How well do first-principles methods describe Ba2Yb(BO3)2Cl (P21/m)?

Volume. Calculations give 15.72 Å³/atom with DFT (r2SCAN). Experiment gives 15.70 Å³/atom (diffraction).